{"compound": "Pd5CuAs", "space_group": "P4/mmm", "method": "r2SCAN", "bulk modulus [GPa]": 166}
{"compound": "Cd2Sn2As3N", "space_group": "C2", "method": "r2SCAN", "bulk modulus [GPa]": 66}
{"compound": "Sc3Ir4Zn", "space_group": "P4/mmm", "method": "r2SCAN", "bulk modulus [GPa]": 190}
{"compound": "BaAg2Ge2", "space_group": "I4/mmm", "method": "PBEsol", "bulk modulus [GPa]": 69}
{"compound": "La3Si", "space_group": "Pnma", "method": "PBEsol", "bulk modulus [GPa]": 42}
{"compound": "Sc6OsO12", "space_group": "R-3", "method": "r2SCAN", "bulk modulus [GPa]": 178}
{"compound": "ScInTe3", "space_group": "R3m", "method": "r2SCAN", "bulk modulus [GPa]": 23}
{"compound": "B2 FeCo", "space_group": "Pm-3m", "method": "r²SCAN+rVV10", "bulk modulus [GPa]": 208, "experiment": "bulk modulus = 188 GPa (300 K)"}
{"compound": "BiAuO2", "space_group": "C2/c", "method": "r2SCAN", "bulk modulus [GPa]": 44}
{"compound": "Sc6Os7Al16", "space_group": "Fm-3m", "method": "r2SCAN", "bulk modulus [GPa]": 151}
{"compound": "Ta4Ni3", "space_group": "P6/mmm", "method": "PBEsol", "bulk modulus [GPa]": 230}
{"compound": "LiScCr2O8", "space_group": "I-4m2", "method": "r²SCAN+U", "bulk modulus [GPa]": 101}
{"compound": "ScSbO4", "space_group": "Pbcn", "method": "r²SCAN+rVV10", "bulk modulus [GPa]": 171}
{"compound": "ScAlCO", "space_group": "P63mc", "method": "r2SCAN", "bulk modulus [GPa]": 185}
{"compound": "ZnAlSbTe", "space_group": "Pmn21", "method": "r²SCAN+rVV10", "bulk modulus [GPa]": 54}
{"compound": "MnRh5", "space_group": "Cmmm", "method": "r2SCAN", "bulk modulus [GPa]": 230}